Task: estimate the PET-OMat-S+D3(BJ) (machine-learned potential) result for C [Fd-3m] (+1.5% biaxial strain in the (111) plane, other dimensions held).
Answer: elastic strain energy 9.396 meV per atom and mean in-plane stress (negative in compression) 17.27 GPa

Task: estimate the HSE06+D3(BJ) result for monoclinic Bi1 Ga1 Se2 Te1 [Cm].
Answer: calculated E$_g$ 0.82 eV

Task: estimate the DFT-PBE result for cubic Al1 B3 N4 [P-43m] (under uniaxial strain of +3% in the [111] direction).
Answer: elastic strain energy 11.86 meV per atom and uniaxial stress σ (positive in tension) 17.56 GPa

Task: estimate the HSE06@PBE result for a 2D sheet of Ge2 Pt1 S3 Se3 (remark: doubtful).
Answer: IP 5.97 eV

Task: estimate the PBE+U result for rhombohedral Al1 Eu10 Ru6 Zn3 [R3].
Answer: enthalpy of formation 0.10 eV atom⁻¹

Q: What does DFT (LDA) give for Ti3Cr3S [Cm] (+1.6% biaxial strain in the (010) plane)?
A: The DOS near E$_F$ (about ±0.2 eV) is 0.781 states/eV per atom, the elastic strain energy is 5.770 meV per atom and the mean in-plane stress (negative in compression) is 4.407 GPa.

Task: estimate the RPBE result for tetragonal La3 Si2 [P4/mbm] (at a pressure of 3 GPa).
Answer: DOS near E$_F$ (about ±0.2 eV) 1.121 states/eV per atom

Task: estimate the DFT (LDA) result for HgIn2S4 [P-42m] (remark: doubtful: it includes the strain energy of another functional's geometry).
Answer: enthalpy of formation -0.58 eV atom⁻¹

Task: estimate the PET-OMat-S (machine-learned potential) result for cubic Ca1 Cd1 Pd2 [Fm-3m].
Answer: elastic stiffness coefficient c$_{11}$ 64.87 GPa, elastic stiffness coefficient c$_{12}$ 79.78 GPa and elastic stiffness coefficient c$_{44}$ 38.40 GPa

Q: What does HSE06@PBE give for a 2D sheet of Ge1 Sb2 Te4?
A: The calculated lowest direct band-gap energy E$_{dir}$ is 1.218 eV.

Q: What does DFT-PBEsol give for tetragonal Co5 Ni1 Ti4 [P4/mmm] ((110) in-plane biaxial strain of +1%)?
A: The total magnetic moment per atom is 0.09 μB/atom.

As measured, unstrained LaAlO3 (R-3c) has a band gap of 5.6 eV (single crystal, optical measurement).
Q: What does PBE0@PBE give for cubic LaAlO3 [Pm-3m] (-1.5% uniaxial strain along [110])?
A: The calculated lowest direct band-gap energy E$_{dir}$ is 5.878 eV.